Computed values

Within GGA-PBEsol, NiPdSi in P-62m, #189 (+1.5% strain applied along the [0001] axis) is found to have an average strain perpendicular to the loading direction of -0.671 %. bcc Nb (under an applied pressure of 16 GPa) was studied in GGA-PBE, where its calculated band-gap energy equals 0.00 eV. Measurements on Nb (Im-3m) at ambient pressure find a band gap of 0 eV (a metal, no gap). CuS in P42/mmc, #131 (under an applied pressure of 5 GPa) was studied in r²SCAN, where its D(E) averaged from about 0.2 eV below to about 0.2 eV above EF equals 0.375 states/eV per atom and its average electron speed at the Fermi level equals 6.446 10⁵ m/s. CuAl in P-6m2, #187 (ε = +2% along [1-100], all other strain components zero) was studied in GGA-PBE, where its minimum optical phonon frequency ω_min at the Γ point (imaginary modes negative) equals 166.8 cm^-1. Ba2CaWO6 in I4/m (-1.5% biaxial strain in the (110) plane) was studied in GGA-PBEsol, where its calculated direct band gap equals 2.950 eV. Experiment gives unstrained Ba2CaWO6 (I4/m) an optical gap of 3.6 eV (at room temperature, from the onset of optical absorption). Within PET-MAD-S 1.6 (machine-learned potential), Pb2Zn2As3P in R3m, #160 is found to have a formation energy of -0.08 eV atom⁻¹. AlNbHfC in P-3m1, #164 was studied in PET-MAD-S 1.6 (machine-learned potential), where its incompressibility equals 151 GPa. Within DFT-LDA, SnSi2 in I-4m2, #119 (remark: without LO-TO splitting) is found to have a maximum zone-center phonon frequency (no LO-TO splitting) of 448 cm^-1. Within optB88-vdW, Zn5S4Se in I-4m2 is found to have a calculated band-gap energy of 1.81 eV. GaAlAsBi in Pmm2, #25 was studied in PET-OMAD-S (machine-learned potential), where its minimum optical phonon frequency ω_min at the Γ point (imaginary modes negative) equals 53.29 cm^-1. Within GGA-PBEsol, PtNi2 in I4/mmm (on the lattice of FeNi2) is found to have a net magnetization of 0.47 μ_B/atom. Gd2O2Se in P-3m1, #164 (+0.75% strain applied along the [0001] axis) was studied in GGA-PBEsol, where its maximum local spin moment equals 6.782 μB, its energy relative to the unstrained structure equals 0.475 meV atom⁻¹ and its stress along the uniaxial loading direction (positive for tension) equals 1.135 GPa. Within GGA-PBEsol, Sn2Mg3CdO8 in Imm2, #44 ([010], [100] shear strain component = +2.25%) is found to have an average distance from each atom to its closest neighbor of 2.056 Å, a d_min(O–first shell) of 2.032 Å and a longest O bond length in the first coordination shell of 2.178 Å. Within GGA-PBE, PtCoGeSi in Pm, #6 is found to have a D(E) averaged from about 0.2 eV below to about 0.2 eV above EF of 0.226 states/eV per atom. WZrGe in P3m1, #156 was studied in PW91, where its D(E) averaged from about 0.2 eV below to about 0.2 eV above EF equals 0.540 states/eV per atom and its average electron speed at the Fermi level equals 3.624 10⁵ m/s. AlInSc2N4 in Pmmm, #47 (under an applied pressure of 5 GPa) was studied in HSE, where its calculated direct band gap equals 1.986 eV.